DFT results

## lead telluride in Cmcm
HSE06 with spin-orbit coupling results
calculated VBM–CBM gap: 0.22 eV
measured: PbTe (rock salt, Fm-3m): band gap = 0.19 eV (4 K, earlier experiment)